{"formula": "Hf2SnN4", "sg": "Cmcm", "xc": "HSE06", "calculated energy gap [eV]": 1.52}
{"formula": "MnP-type ZrTe", "sg": "Pnma", "xc": "PBEsol", "volume [Å³/atom]": 23.7, "experiment": "volume 24.20 Å³/atom (293 K, diffraction)"}
{"formula": "LaAg3Al", "sg": "I4mm", "case": "Sn substituting for Al, 1 in 5", "xc": "BEEF-vdW", "electronic density of states near the Fermi level (within about 0.4 eV) [states/eV per atom]": 0.678}
{"formula": "ordered ZnSe₀.₇₅Te₀.₂₅", "sg": "Pmm2, No. 25", "xc": "MN12-SX", "calculated largest spacing between adjacent energy levels near the Fermi level [eV]": 2.080, "calculated electronic gap between occupied and empty levels [eV]": 2.080}
{"formula": "ordered ZnSe₀.₈Te₀.₂", "sg": "Imm2, No. 44", "case": "neutral Zn self-interstitial (Znᵢ), 30-atom supercell, referenced to the pure elements", "xc": "r2SCAN+SOC", "remark": "doubtful: it includes the strain energy of another functional's geometry", "defect formation enthalpy ΔHf [eV]": 2.83}
{"formula": "Pd5Au4Ag2", "sg": "P-1", "xc": "EAM (force field)", "lowest ω_opt(Γ) (< 0 if imaginary) [1/cm]": 55.74}
{"formula": "Co₄FeGe", "case": "(100) slab, around 15 Å in thickness, indices relative to the ordered structure's axes, outermost Co exchanged for Ir", "xc": "HSE06", "remark": "doubtful", "workfunction [eV]": 4.99}
{"formula": "SnAgPd₂", "sg": "Fm3̄m, No. 225", "xc": "LAK", "ΔHf [eV per atom]": -0.30}
{"formula": "ordered Ga₀.₈Al₀.₂P₀.₈As₀.₂(100)", "sg": "I4̄m2, No. 119", "case": "t_film = 3.9 Å", "xc": "PET-OMAD-S (machine-learned potential)", "surface energy σ [J/m²]": 0.71}
{"formula": "AgBa₅(110)", "sg": "P4/mmm, No. 123", "case": "t_film = 8.8 Å", "xc": "HSE06", "workfunction [eV]": 2.32}
{"formula": "ordered InP₀.₂₅As₀.₂₅Sb₀.₅", "sg": "P4̄m2, No. 115", "case": "Sn substitutional on In (Sn_In) (next to 2 P and 2 Sb), substituted fraction x = 1/16", "xc": "HSE06", "calculated electronic gap between occupied and empty levels [eV]": 0.000}
{"formula": "MgLa2", "sg": "Cmcm", "case": "(001) surface, 5.7 Å film", "xc": "r2SCAN", "remark": "doubtful: the cells may differ in a second way, such as a distortion that only some of them made, so their differences needn't come from the stated change", "surface energy σ [J/m²]": 0.76}